We ran PET-OMat-S (machine-learned potential) on tetragonal Al4CuNi (P4/mmm) and found that its cell volume per atom is 15.6 Å3/atom.
We ran SevenNet-0+D3(BJ) (machine-learned potential) on monoclinic Ag2ClCuS3Te (Cm) and found that its cell volume per atom is 22.1 Å3/atom.
When rock-salt InN is calculated with GGA-PBE, the cell volume per atom is 13.0 Å3/atom. As measured, InN (P63mc) has a volume of 15.39 Å³/atom (diffraction).
When tetragonal CuS (P4_2/mmc) is calculated with GGA-PBE, the cell volume per atom is 18.3 Å3/atom. Measurements on CuS (P63/mmc) find a volume of 17.04 Å³/atom (diffraction).